## ScAg5As (P4/mmm)
GGA-PBEsol results
bulk modulus: 95 GPa

## CuGa2PS2 (I-4m2), +1.5% uniaxial strain along [001]
HSE results
electron effective mass: 0.20 m_e

## zinc yttrium oxide Zn3Y2O6 (R3m)
GGA-PBEsol results
formation energy: -2.33 eV/atom

## α-cristobalite AlPO4
SevenNet-0 (machine-learned potential) results
formation energy: -2.70 eV/atom
observed: AlPO4 (phase not stated): formation enthalpy -1733.8 kJ/mol (single crystal, 298 K)

## CoAsO4 (Pnc2)
PBE0 results
calculated band gap: 4.11 eV

## titanium gallium oxide Ti6Ga2O (Fm-3m)
MACE-MPA-0 (machine-learned potential) results
remark: without LO-TO splitting
highest zone-center phonon: 439 cm-1

## ordered Sn1.5Si1.5Pb (P3m1), at 1 GPa
MS-B86bl results
calculated band gap: 0.00 eV

## VCrFe intermetallic (P4/nmm)
PBEsol+DMFT results
calculated band gap: 0.00 eV

## Na2GeI4 (I4/mmm)
PET-OMAD-S (machine-learned potential) results
remark: without LO-TO splitting
highest zone-center phonon: 148 cm-1

## AuGaS2 (P42/m)
r²SCAN results
remark: doubtful
hole mass (harmonic mean over directions): 1.095 m_e

## rock-salt NpAs
GGA-PBEsol results
remark: without LO-TO splitting
highest zone-center phonon: 195 cm-1

## CrMnSe4 (C2/m)
rVV10 results
formation energy: -0.44 eV/atom

## gadolinium yttrium oxide GdYO4 (Cm)
PBEsol+SOC results
calculated band gap: 2.81 eV

## Nb3SnS5Se3 (P3m1), at 1 GPa
r²SCAN+rVV10 results
volume: 21.0 Å³/atom

## Cu4Si2TeSe5 (Cm)
GGA-PBEsol results
lowest optical phonon at the zone centre (negative if imaginary): 46.91 cm⁻¹

## V5Tl intermetallic (Cmmm)
GGA-PBEsol results
bulk modulus: 174 GPa

## Ta3Fe2Au intermetallic (P4/mmm)
PET-OMat-S (machine-learned potential) results
lowest optical phonon at the zone centre (negative if imaginary): 63.87 cm⁻¹

## NaCd2InSe4 (I-42m)
MS0 results
calculated smallest direct gap: 1.412 eV

## CI3F (Pnma), at 4.5 GPa
r²SCAN+rVV10 results
hole mass (harmonic mean over directions): 0.779 m_e

## Os2Sb2TeS (P-1), -3.6% uniaxial strain along [010], other dimensions held
r²SCAN results
mean distance to the nearest neighbour: 2.486 Å
shortest distance from Os to its first shell of neighbours: 2.348 Å
longest distance from Os to its first shell of neighbours: 2.863 Å

## TaNi3 intermetallic (Pmmn), +1% uniaxial strain along [100]
EAM (force field) results
volume: 12.0 Å³/atom
observed: unstrained TaNi3 (Pmmn): volume 12.34 Å³/atom (diffraction)

## bismuth tungsten oxide Bi2WO6 (Aea2), +1% biaxial strain in the (100) plane
HSE results
calculated smallest direct gap: 3.653 eV
hole mass (harmonic mean over directions): 6.888 m_e
energy relative to the unstrained cell: 0.987 meV/atom
mean in-plane stress, positive in tension: 1.181 GPa

## cadmium mercury zinc sulfide CdHgZn2S4 (Ama2)
r²SCAN results
volume: 22.5 Å³/atom

## CaRuIn intermetallic (Pnma)
r²SCAN results
density of states within about 0.4 eV of the Fermi level: 0.814 states/eV per atom
shear modulus (Hill average): 24.38 GPa
Young's modulus (Hill average): 65.91 GPa
Poisson's ratio (Hill average): 0.352
longitudinal speed of sound in a polycrystal: 4.061 km/s
transverse speed of sound in a polycrystal: 1.942 km/s